{"formula": "WMo₂Si₆", "sg": "C222, #21", "case": "+2% uniaxial deformation along [100], cell otherwise fixed", "xc": "PET-MAD-S 1.6 (machine-learned potential)", "remark": "without LO-TO splitting", "highest zone-center phonon [cm-1]": 411}
{"formula": "HfSiO4", "sg": "R-3m", "experiment": "HfSiO4 (I41/amd): volume = 10.73 Å³/atom (diffraction)", "xc": "LDA", "volume [Å³/atom]": 22.8}
{"formula": "ordered Ga₁.₅Al₀.₅O₃", "sg": "Cm, #8", "case": "biaxially strained by -0.5% in the (001) plane", "experiment": "Ga1.5Al0.5O3 (alloy, monoclinic beta, C2/m): band gap = 5.15 eV (film, XPS energy loss onset)", "xc": "LDA", "calculated band gap [eV]": 2.62}
{"formula": "CuZnS₂", "sg": "Pmc2₁, #26", "case": "-1.5% [100] uniaxial strain", "xc": "PBE+D3", "density of states within about 0.2 eV of the Fermi level [states/eV per atom]": 0.643}
{"formula": "Ni2NH", "sg": "P-4m2", "case": "on the lattice of Ni2NF", "xc": "revTPSS", "density of states within about 0.2 eV of the Fermi level [states/eV per atom]": 0.437, "mean Fermi velocity [10⁵ m/s]": 2.035}
{"formula": "HfZr₂SiO₈", "sg": "Pmm2, #25", "xc": "SevenNet-l3i5 (machine-learned potential)", "formation energy [eV/atom]": -2.89}
{"formula": "anatase-type ZrO₂", "experiment": "ZrO2 (P21/c): volume = 11.70 Å³/atom (diffraction)", "xc": "r²SCAN", "volume [Å³/atom]": 14.4}
{"formula": "CoNi₂RuSi₄", "sg": "Pm, #6", "case": "at 6 GPa", "xc": "r²SCAN", "lattice constant a [Å]": 5.361, "lattice constant b [Å]": 2.957, "lattice constant c [Å]": 5.996, "density [g/cm³]": 6.807, "mean distance to the nearest neighbour [Å]": 2.287, "mean distance from the Ni site to its 10 nearest neighbours [Å]": 2.509}
{"formula": "CsBr", "sg": "Fm3̄m, #225", "case": "constrained to the CsCl lattice", "experiment": "unstrained CsBr (Pm-3m): static permittivity = 6.67", "xc": "PBE+D3(BJ)", "static dielectric constant": 4.7}
{"formula": "ordered Hf₀.₅Ti₀.₅C", "sg": "P4/mmm, #123", "xc": "PET-OMAD-S (machine-learned potential)", "elastic constant C44 [GPa]": 131.4}
{"formula": "Cd3Zn3Se2Te4", "sg": "P3m1", "xc": "PET-MAD-S 1.6 (machine-learned potential)", "volume [Å³/atom]": 29.7}
{"formula": "Co₄InTl", "sg": "P6̄m2, #187", "case": "at 6 GPa", "xc": "GGA-PBE", "density of states within about 0.2 eV of the Fermi level [states/eV per atom]": 1.702, "spin polarisation near the Fermi level [%]": -67.36, "largest spin moment on one atom [μB]": 1.404}
{"formula": "ZrGeO₄", "sg": "P4/nbm, #125", "xc": "MACE-MPA-0 (machine-learned potential)", "shear modulus (Hill average) [GPa]": 70.91, "Young's modulus (Hill average) [GPa]": 192.0, "Poisson's ratio (Hill average)": 0.354, "longitudinal speed of sound in a polycrystal [km/s]": 7.309, "transverse speed of sound in a polycrystal [km/s]": 3.475, "elastic Debye temperature [K]": 527.5}
{"formula": "PtAl", "sg": "R-3m", "xc": "r²SCAN", "volume [Å³/atom]": 14.8}
{"formula": "HfW₂TiO₈", "sg": "Cmmm, #65", "case": "+0.5% [001] uniaxial strain", "xc": "r²SCAN", "longest distance from Hf to its first shell of neighbours [Å]": 2.139, "mean transverse strain [%]": -0.149}
{"formula": "MgPbGe₂N₄", "sg": "Cm, #8", "xc": "LDA", "hole mass (harmonic mean over directions) [m_e]": 0.997}
{"formula": "bcc Rb", "experiment": "shear modulus = 0.91 GPa (bcc, 298 K, annealed), Young's modulus = 2.35 GPa (bcc, 300 K, annealed), C11 = 2.96 GPa (cubic, single crystal, 170 K), C12 = 2.44 GPa (single crystal, 298 K)", "xc": "r²SCAN", "density of states within about 0.2 eV of the Fermi level [states/eV per atom]": 0.822, "mean Fermi velocity [10⁵ m/s]": 8.243, "shear modulus (Hill average) [GPa]": 1.00, "Young's modulus (Hill average) [GPa]": 2.66, "elastic constant C11 [GPa]": 3.20, "elastic constant C12 [GPa]": 2.37}
{"formula": "Heusler MnRu₂Si", "sg": "Fm3̄m, #225", "xc": "GGA-PBEsol", "remark": "not the ground state", "lowest optical phonon at the zone centre (negative if imaginary) [cm⁻¹]": 212.5}
{"formula": "RuAl₂Co", "sg": "Fm3̄m, #225", "case": "at 10 GPa", "xc": "PET-OMat-S (machine-learned potential)", "volume [Å³/atom]": 12.0}
{"formula": "TaWMo2N2", "sg": "P21/m", "case": "+3% uniaxial strain along [100], other dimensions held", "xc": "GGA-PBEsol", "mean distance to the nearest neighbour [Å]": 2.150, "shortest distance from W to its first shell of neighbours [Å]": 2.187, "longest distance from W to its first shell of neighbours [Å]": 2.221}
{"formula": "Na4Ti3V2O12", "sg": "P-3", "xc": "PBE+U", "formation energy [eV/atom]": -2.81}
{"formula": "RuFeTe₂Se₂", "sg": "P2/m, #10", "xc": "GGA-PBE", "remark": "doubtful", "lattice constant a [Å]": 5.134, "lattice constant b [Å]": 3.846, "lattice constant c [Å]": 6.141, "density [g/cm³]": 7.819, "mean distance to the nearest neighbour [Å]": 2.476, "β of the conventional cell [°]": 93.11}
{"formula": "Ba4Ni5P5", "sg": "Cmcm", "xc": "GGA-PBE", "magnetic moment [μB/atom]": 0.00}
{"formula": "GaAlInB₅N₈", "sg": "Pm, #6", "xc": "GLLB-SC", "electron effective mass [m_e]": 0.67}